Simulation summary

| Formula | Space group | System | Functional | Remark | Result | expt. |
|---|---|---|---|---|---|---|
| K2SbAs3Te2 | P-1 | - | r2SCAN+rVV10 | - | formation energy -0.52 eV/atom | - |
| Cs2PdBi2 | Cmcm | temperature: 300, doping: 20 | scattering in proportion to the density of states in r2SCAN with spin-orbit coupling | - | Seebeck coefficient with 10²⁰ electrons per cm³ at 300 K, with scattering in proportion to the density of states -193 μV/K; Seebeck coefficient with 10²⁰ holes per cm³ at 300 K, with scattering in proportion to the density of states 187 μV/K | - |
| LaTeI | Pmmn | - | r2SCAN+rVV10 | - | density 5.06 g/cm³; energy above competing phases 76 meV/atom; cohesive energy 4.49 eV/atom | - |
| magnesium indium selenide | I-4 | - | an optimally tuned hybrid (PBE-based, with a spin-orbit correction) | - | calculated excess of the least direct gap over the band gap, by the optimally tuned hybrid 0.00 eV | - |
| YPdGa | Pnma | - | DFT-PBE | - | bulk modulus 95 GPa | - |
| rubidium aluminate | Cmce | - | DFT-PBE | - | magnetic moment 0.00 μB/atom | - |
| SrAg | Pm-3m | - | DFT-r2SCAN | - | density 5.48 g/cm³; energy above competing phases 62 meV/atom; cohesive energy 2.56 eV/atom; states at Fermi level 0.80 per eV per atom | SrAg (orthorhombic, Pnma): density = 5.13 g/cm³ (X-ray diffraction) |
| Ti5SnS4 | P-6m2 | - | DFT-PBE | - | magnetic moment 0.00 μB/atom | - |
| stannite-type CuMn2InSe4 | I-42m | - | DFT-HSE06 | - | calculated band gap 1.90 eV | - |
| KCuMo2O8 | C2/m | - | DFT-r2SCAN | - | density 3.49 g/cm³; energy above competing phases 81 meV/atom; cohesive energy 5.00 eV/atom | - |
| Li2BaCu2P2 | P63/mmc | - | DFT-HSE06 | - | formation energy -0.76 eV/atom | - |
| La2MnTiO6 | Fm-3m | - | r2SCAN+U | - | formation energy -3.26 eV/atom | - |
| mercury telluride | P4/mcc | - | DFT-r2SCAN | - | volume 42.4 Å³/atom | HgTe (F-43m): volume = 33.85 Å³/atom (diffraction) |
| BaCd(SeO4)2 | P321 | - | DFT-r2SCAN | - | magnetic moment 0.00 μB/atom | - |
| NiCrO3 | R32 | - | r2SCAN+rVV10 | - | density 5.67 g/cm³; cohesive energy 5.25 eV/atom; states at Fermi level 0.342 per eV per atom | - |
| potassium chromium trifluoride | P3121 | transition: Curie | r2SCAN+U fit to orders, mean field | - | mean-field Curie temperature by the fit to orders 142 K | - |
| LiLa2Al | Fm-3m | - | DFT-r2SCAN | - | formation energy -0.22 eV/atom | - |
| Ta2VCo3 | P63/mmc | - | DFT-r2SCAN | the magnetic order is undecided | magnetic moment 0.21 μB/atom | - |
| kalsilite (KAlSiO4) | P63 | - | DFT-HSE06 | - | calculated band gap 6.30 eV | - |
| Ta2W3C4 | P63/mmc | - | DFT-r2SCAN | - | shear modulus 177 GPa; Young's modulus 453 GPa | - |
| Mg2Zr2Nb | I4/mmm | - | DFT-r2SCAN | - | volume 22.0 Å³/atom | - |
| Cr3GaH | Pm-3m | - | DFT-PBEsol | - | density 7.47 g/cm³; states at Fermi level 0.86 per eV per atom | - |
| Co2TiO4 | Imma | - | r2SCAN+U+rVV10 | - | magnetic moment 0.00 μB/atom | - |
| Ti3B4C | P63/mmc | - | DFT-r2SCAN | - | magnetic moment 0.00 μB/atom | - |